Calculated properties

SrCaAgP (F-43m) / hybrid DFT (HSE06) / computed band gap 0.26 eV
wurtzite BeO / hybrid DFT (HSE06) / computed band gap 9.57 eV [expt.: band gap = 10.6 eV (wurtzite)]
CaS3 (Aea2), (001)-plane biaxial strain: -2.25%, cell clamped out of plane / DFT (LDA) / computed band gap 0.56 eV
HfZrCN (R3m) / OFR2 / computed band gap 0.00 eV
Ca6SnPbNF (F-43m) / B3LYP / computed band gap 1.07 eV
PbZnSSe (P6_3mc) / hybrid DFT (HSE06) / computed band gap 1.77 eV
CsRb2TaTe4 (I-42m) / AM05+SOC / computed band gap 1.25 eV
MgCd2HgTe4 (Pm) / GLLB-SC / computed band gap 1.13 eV
In3AlP4 (R3m) / DFT (r2SCAN) / computed band gap 1.49 eV [expt.: In3AlP4 (alloy, P63mc): band gap = 2.05 eV (nanostructure, 300 K, cathodoluminescence)]
Ba2Ca2SiGeO8 (Pm) / DFT (LDA) / computed band gap 3.97 eV
ScNbO4 (C2/m), at the lattice parameters of AlNbO4 / DFT (LDA) / computed band gap 3.45 eV [expt.: unstrained ScNbO4 (monoclinic wolframite-type, P2/c): band gap = 4.8 eV (powder, UV-vis diffuse reflectance)]
L12 NbRu3 (Pm-3m), uniaxial strain ∥ [001]: -1% / DFT (r2SCAN) / computed band gap 0.00 eV [expt.: unstrained NbRu3 (phase not stated): band gap = 0 eV (a metal, no gap)]
YHfNb2Ge2 (P4mm) / hybrid DFT (HSE06) / computed band gap 0.00 eV
TiPt2S3Se3 (P3m1), on the lattice of HfPt2S3Se3 / HISS / computed band gap 0.84 eV
Heusler ScNi2In / DFT (LDA) / computed band gap 0.00 eV
PtAu2Zn (P4mm) / hybrid DFT (HSE06) / computed band gap 0.00 eV
TiMoC (P31m) / DFT (r2SCAN) / computed band gap 0.00 eV
In3Al2GaSb6 (P31m), (0001) in-plane biaxial strain of +0.75% / PBE0-1/3 / computed band gap 1.86 eV
IrCu2Al (F-43m) / MS-PBEl / computed band gap 0.00 eV
Mg6CdO7 (R-3m) / DD-r2SCANH / computed band gap 5.47 eV
RuRh2In3 (P4/mmm) / HISS / computed band gap 0.00 eV
Ca2Co3Au (R-3m), +2% biaxial strain in the (10-10) plane, other dimensions held / hybrid DFT (HSE06) / computed band gap 0.00 eV
Sr2AsI (R-3m), uniaxial strain ∥ [1-100]: +1.5% / optB88-vdW / computed band gap 1.54 eV
Rh2CuTi3 (Cmmm), at the lattice parameters of Rh2CuAl3 / hybrid DFT (HSE06) / computed band gap 0.00 eV
Ba4MgZn (P4/mmm) / HISS / computed band gap 0.00 eV
Ba3SrTa2O9 (P-3m1), +2% biaxial strain in the (0001) plane / EV93 / computed band gap 3.56 eV
WMoTe4 (R3m) / DFT (r2SCAN) / computed band gap 0.96 eV
CsKRb2Te2 (P-3m1) / DFT (LDA) / computed band gap 1.57 eV
In2AsSb (I-42d) / vdW-DF2 / computed band gap 0.00 eV [expt.: InAs0.50Sb0.50 (alloy, zinc blende, F-43m): band gap = 0.11 eV (film, 5 K, magneto-infrared transmission)]
VRuFe4 (F-43m) / AM05 (remark: doubtful) / computed band gap 0.00 eV
Ti2AgPdGa2 (P-6m2), under 12 GPa / HSEsol / computed band gap 0.00 eV
Mg5S2Te3 (I-4m2), sheared by +5.4% between the [110] and [001] axes / OFR2 / computed band gap 2.53 eV